DFT results

Hf$_2$PtSe$_3$Te$_3$ [Cm, monoclinic], under uniaxial strain of -0.8% in the [100] direction
functional: r2SCAN+D3(BJ)
volume: 26.6 Å³ per atom

perfluoropentacene [C2/m, monoclinic], external pressure of 8 GPa
functional: r2SCAN+D3(BJ)
volume: 9.7 Å³ per atom
expt.: C22F14 (C2/m) at ambient pressure: volume = 12.50 Å³/atom (diffraction)

Cs2NaYbCl6 [Fm-3m], -2.4% biaxial strain in the (001) plane
functional: PET-OMat-S (machine-learned potential)
volume: 30.7 Å³ per atom

1T-SiTe2 [P-3m1], -3% uniaxial strain along [11-20]
functional: r2SCAN+D3(BJ)
volume: 27.5 Å³ per atom

HfWTi3C5 [R3m]
functional: MS0
volume: 10.6 Å³ per atom

PbSi7C2 [Cm]
functional: r²SCAN
volume: 17.4 Å³ per atom

LiAgScAlS4 [I-4]
functional: r²SCAN
volume: 21.9 Å³ per atom

Ti2Ir4Ni2B [I4/mmm]
functional: BEEF-vdW
volume: 13.3 Å³ per atom

TiSn$_3$S$_4$Te$_4$ [C2, monoclinic]
functional: PET-MAD-S 1.6 (machine-learned potential)
volume: 27.7 Å³ per atom

Fe4Pt3Ni [C2/m]
functional: GGA-PBEsol
volume: 12.8 Å³ per atom

MoP2 [Cmc21], -1.5% uniaxial strain along [100]
functional: HSE
volume: 14.3 Å³ per atom

ReWCr$_{10}$ [P$\bar{1}$, triclinic], (001) plane strained biaxially by +2%
functional: HSE
volume: 12.2 Å³ per atom

SbSe$_2$ [R$\bar{3}$m, rhombohedral]
functional: rVV10
remark: doubtful: it relaxed to a cell whose proportions differ from the given one's by over 8%
volume: 27.3 Å³ per atom

CuRuI6 [C2/m]
functional: r2SCAN+D3(BJ)
volume: 32.0 Å³ per atom

Hf$_5$Co [Cmmm, orthorhombic]
functional: HSE
volume: 20.3 Å³ per atom

Ag4Fe2Sn2Se7S [Pm], at 4 GPa
functional: r²SCAN
volume: 24.1 Å³ per atom

Li2V2Se3S [P3m1]
functional: r²SCAN
volume: 16.4 Å³ per atom

Ca$_3$FeRuO$_8$ [R3m, rhombohedral]
functional: PET-OMat-S (machine-learned potential)
volume: 13.9 Å³ per atom

TaRuFeTl [F$\bar{4}$3m, cubic]
functional: HSE
volume: 15.3 Å³ per atom

C$_{10}$Br$_8$N$_2$ [P2$_1$/c, monoclinic], external pressure of 1 GPa
functional: r2SCAN+D3(BJ)-ATM
volume: 19.3 Å³ per atom

CsCuTlBi [R3m]
functional: LDA
volume: 32.2 Å³ per atom

NpBr4 [I41/amd]
functional: r²SCAN
volume: 31.8 Å³ per atom

SrLi$_6$Zn$_4$ [P$\bar{6}$m2, hexagonal]
functional: HISS
volume: 20.2 Å³ per atom

Cd2TaN3 [C2/m], +1.6% uniaxial strain along [100]
functional: GGA-PBEsol
volume: 12.5 Å³ per atom